LiYCu₂P₂ [P3̄m1, #164] | r2SCAN | calculated density 5.28 g/cm^3 | E_compound − E_competing phases -33 meV atom⁻¹ | density of states at the Fermi level 0.05 per eV per atom
anatase-type tin dioxide | r2SCAN | magnetization M 0.0 μ_B/atom
CsBr₄Cl [Cmcm, #63] | r²SCAN+rVV10 | magnetization M 0.0 μ_B/atom
TiMoSi₄ [F222, #22] | r2SCAN | calculated density 5.19 g/cm^3 | E_compound − E_competing phases 36 meV atom⁻¹ | cohesive energy of the solid 5.30 eV/atom | density of states at the Fermi level 0.28 per eV per atom
ZrAuTl [F4̄3m, #216] | r2SCAN | mean atomic volume 23 A^3/atom
Li₄BN₂(N₃) [P4/mmm, #123] | r2SCAN | calculated density 1.46 g/cm^3 | E_compound − E_competing phases 47 meV atom⁻¹ | cohesive energy of the solid 4.26 eV/atom
Li5H3 [P-3m1] | r2SCAN | lowest of the three principal plasma energies 0.63 eV | solar-weighted absorptance of a planar surface 34 % | −ε1/ε2 at 633 nm 8.92 | R(633 nm) 92 % | visible light transmittance of a film 10 nm thick 96 %
CsAc2CuSeS3 [R3m] | r2SCAN | calculated density 5.58 g/cm^3 | E_compound − E_competing phases 96 meV atom⁻¹ | cohesive energy of the solid 4.70 eV/atom
TlGe₂SbSe₆ [P1, #1] | PBEsol | calculated density 5.68 g/cm^3
Li₂YInO₄ [I4̄m2, #119] | r2SCAN (remark: without LO-TO splitting) | highest Γ-point phonon frequency 533 cm^-1
MgAg₂ [Cmcm, #63] | phonons alone in PBEsol, at 300 K | electron mean free path λ (300 K) 25.7 nm
aurostibite (gold diantimonide) | r2SCAN | formation energy per atom -0.1 eV/atom; vs measured: formation enthalpy = -19.5 kJ/mol (298 K)
Cu3TaTe2Se2 [Cmm2] | r2SCAN | calculated density 6.61 g/cm^3 | E_compound − E_competing phases 2 meV atom⁻¹ | cohesive energy of the solid 4.12 eV/atom
SnTa₂O₆ [P3̄1m, #162] | r²SCAN+rVV10 | mean atomic volume 14 A^3/atom; vs measured: SnTa2O6 (Cc): volume = 12.85 Å³/atom (diffraction)
Ga₅GeP₃S [C222₁, #20] | r2SCAN | static dielectric constant 13
In4As2Se3 [Imm2] | r2SCAN | formation energy per atom -0.5 eV/atom
La₂I [P3̄m1, #164] | PBEsol | calculated density 6.40 g/cm^3 | density of states at the Fermi level 1.31 per eV per atom
Th₂SbTe₅ [Amm2, #38], wavelength: 800, thickness: 10 | PBEsol, from the optical spectrum | intraband plasma frequency 4.80 eV
GaSCl [Pnma, #62] | HSE06 | calculated direct gap Eg^dir 4.23 eV
CaNdAlO4 [I4mm] | HSE06 (remark: 4f levels left out) | calculated direct gap Eg^dir 5.18 eV
PdOsSb₂Se₂ [P2₁, #4] | PBEsol | calculated band gap 0.0 eV
ZrSiP [Pnma, #62], wavelength: 633, thickness: 10 | PBEsol | C* 1 | solar-weighted absorptance of a planar surface 49 % | daylight transmission through a film of thickness 10 nm 21 % | width of the hyperbolic energy window 0.00 eV
NaTaS₃ [Cmcm, #63] | r2SCAN | formation energy per atom -1.2 eV/atom
rhodium(III) iodide [C2/m, #12] | r²SCAN+rVV10, averaged at 300 K | mean hole effective mass mh* 3.34 m_e